Compound & Symmetry & System & Method & Remark & Result & observed \\
\hline
MoSe2 & - & sheet & HSE06@PBE & doubtful: the step to a band edge, which was taken from another method's bands, may not hold here & ionization energy 5.5 eV & - \\
HgPtO2 & R-3m & - & DFT-PBE & doubtful & lattice constant c 19.62 Å & - \\
TaN (tantalum nitride) & P6_3mc, No. 186 & - & DFT-r2SCAN & - & C13 215.1 GPa; C33 549.1 GPa; C44 57.33 GPa; Poisson's ratio ν_H in the Hill approximation 0.364; v_L (polycrystal) 5.427 km/s; speed of sound (shear waves, polycrystal) 2.512 km/s & - \\
AlSc2BN4 & Pm, No. 6 & - & DFT (LDA) & doubtful: the gap is so narrow that the bands may be inverted & CBM effective mass 0.62 m0 & - \\
TiHfSr2O6 & Amm2, No. 38 & (001) biaxial strain, ε_∥ = +1.5%, ε_⊥ = 0 & DFT (LDA) & - & CBM effective mass 2.66 m0 & - \\
NbHf5N6 & C2/m, No. 12 & under uniaxial strain of -1% in the [100] direction & MACE-MPA-0 (machine-learned potential) & - & E(ε) − E(0) 1.184 meV per atom; uniaxial stress (+ tensile, − compressive) -3.324 GPa & - \\
HfTiNO & R3m & - & DFT-PBEsol & - & E_form -2.2 eV/atom & - \\
Pt4Ni4Ge3V5 & Pm & - & RPBE & - & net spin moment 0.2 Bohr magnetons per atom & - \\
AuS (gold monosulfide) & Fm-3m, No. 225 & - & DFT-PBE & doubtful: it includes the strain energy of another functional's geometry & total energy per atom referenced to the wurtzite (B4) structure -9.99 meV per atom & - \\
WZ indium phosphide & - & - & DFT-PBE & - & Θ_D (elastic) 289.4 K & InP (zincblende, F-43m): Debye temperature 321 K (0 K) \\
1T-titanium ditelluride & - & - & r2SCAN+rVV10 & - & mean atomic volume 27 Å^3/atom & volume 26.76 Å³/atom (diffraction) \\
ZrTe2 (zirconium ditelluride) & P-3m1, No. 164 & +2.25% (0001) biaxial strain & optB88-vdW & - & lowest optical-branch frequency at the BZ center (negative for an imaginary mode) 96.60 cm-1 & - \\